Computed values

Crystal & Space group & System & Theory & Remark & Result & observed \\
\hline
monoclinic chromium titanium telluride CrTi2Te4 & C2/m & uud state & DFT-r2SCAN & - & density of electronic states g(E) within roughly 0.4 eV on either side of the Fermi level 0.631 states/eV per atom; DOS spin polarization near EF -2.03 %; largest atomic spin magnetic moment 3.623 μB & - \\
orthorhombic CrSbO4 & Cmmm & - & DFT-r2SCAN & - & formation energy from the elements -1.99 eV atom⁻¹ & - \\
tetragonal C4H12I2CuN20 & P4nc & - & HSE06+D3(BJ) & without LO-TO splitting & highest-frequency Γ mode without LO–TO splitting 3624 cm^-1 & - \\
Zn2In2S2Se3 & P-3m1 & - & rev-vdW-DF2 & - & elastic stiffness constant C33 57.71 GPa; elastic stiffness constant C44 10.83 GPa; Hill-averaged Poisson ratio 0.305 & - \\
Ta2Zr2S6TeSe & Cm & - & DFT-r2SCAN & - & calculated Eg 0.00 eV & - \\
tetragonal FePtPdNi intermetallic & I-4m2 & - & EAM (force field) & - & softest optical mode frequency at q = 0 (negative if unstable) 111.4 cm^-1 & - \\
calcium ferrite-type CaAl2O4 & - & under 8 GPa & CHGNet 0.3.0 (machine-learned potential) & - & average volume per atom 9.3 Å^3/atom & CaAl2O4 (P21/c) at ambient pressure: volume = 12.73 Å³/atom (diffraction) \\
Rb2LaInO4 & P2/m & on the lattice of Rb2LaYO4 & WC & - & calculated Eg 1.60 eV & - \\